First-principles data

DFT-PBEsol predicts that ordered K0.25Na0.25Li0.5BeSb0.75P0.25 (Cm, #8) has an atomic volume of 19.2 Å3/atom.

DFT-PBEsol gives In7Sn3 (C2/m, #12) an atomic volume of 25.9 Å3/atom.

DFT (r2SCAN) gives CdSn4Te5 (I4/mmm, #139) an atomic volume of 31.4 Å3/atom.

DFT-PBEsol predicts that Zr2InN (R3m) has an atomic volume of 17.0 Å3/atom.

hybrid DFT (HSE06) predicts that V2Rh2ZnIn (P4mm, #99) has an atomic volume of 15.3 Å3/atom.

WC predicts that CsCuS (P6_3/mmc, #194) has an atomic volume of 24.4 Å3/atom.

hybrid DFT (HSE06) gives yavapaiite-type BaGeP2O8 (C2/m, #12) an atomic volume of 13.2 Å3/atom. In the lab, it shows a volume of 12.95 Å³/atom (293 K, diffraction).

PET-OMat-S (machine-learned potential) gives SiC (Imm2) (+1.6% biaxial strain in the (100) plane) an atomic volume of 11.3 Å3/atom. When unstrained SiC (R3m) is measured, the volume is 10.35 Å³/atom (diffraction).

hybrid DFT (HSE06) gives chalcopyrite CuBSe2 an atomic volume of 17.0 Å3/atom.

DFT-PBEsol gives WGeSi (P4/mmm, #123) an atomic volume of 14.1 Å3/atom.

DFT-PBEsol predicts that ordered In0.8Ga0.2As0.2Sb0.8 (Imm2, #44) ((001) biaxial strain, ε = +1.2%) has an atomic volume of 32.4 Å3/atom.

DFT-PBEsol predicts that Sr3PdAs4 (Immm, #71) ((001) biaxial strain, ε = -1.2%) has an atomic volume of 26.0 Å3/atom.

SevenNet-l3i5 (machine-learned potential) predicts that Ti2CuAg3 (P-6m2) (-1.5% biaxial strain in the (11-20) plane) has an atomic volume of 16.1 Å3/atom.

r2SCAN+rVV10 gives Mg3ZrRh4 (P4/mmm, #123) an atomic volume of 15.3 Å3/atom.

DFT (r2SCAN) gives Ta3Nb4 (I4/mmm, #139) ((110) biaxial strain, ε = -1.5%) an atomic volume of 17.8 Å3/atom.

r2SCAN+D3(BJ) predicts that rock-salt NbC ((110) biaxial strain, ε = -1%) has an atomic volume of 11.0 Å3/atom. In the lab, unstrained NbC (Fm-3m) shows a volume of 11.16 Å³/atom (diffraction).